DFT results

| Compound | Space group | Case | Functional | Result | experimental value |
|---|---|---|---|---|---|
| kalsilite KAlSiO$_4$ | P31c, #159 | - | DFT (PBEsol) | volume 14.5 Å³/atom | volume 14.32 Å³/atom (diffraction) |
| CuPt-ordered GaP$_{0.5}$As$_{0.5}$ | R3m, #160 | uniaxially strained by +1.5% along [11-20], zero transverse strain | WC | computed energy gap 0.48 eV | unstrained GaP0.5As0.5 (alloy, F-43m): band gap 2.0 eV (300 K) |